Computed values

zinc-blende InSb [F-43m] by PBE+D3 -> longitudinal speed of sound 3.48 km/s, transverse speed of sound 1.88 km/s, Debye temperature 190 K; vs experiment: longitudinal speed of sound = 3.4 km/s, transverse speed of sound = 1.91 km/s (293 K), Debye temperature = 200 K (zincblende, from elastic constants)
NbCuCs2Se4 [Fddd, #70] by LDA -> formation energy -0.97 eV per atom
Sn2ZnNa2S6 [Fdd2, #43], r2SCAN+rVV10 optimized structure by G₀W₀@r2SCAN -> calculated least direct gap 3.41 eV; vs experiment: band gap = 2.71 eV (orthorhombic)
body-centered orthorhombic beryllium hydride by r2SCAN+rVV10 -> lattice constant a 4.063 Å, lattice constant b 8.906 Å, lattice constant c 7.609 Å; vs experiment: a = 4.16, b = 9.082, c = 7.707 Å (diffraction, on the paper's own axes)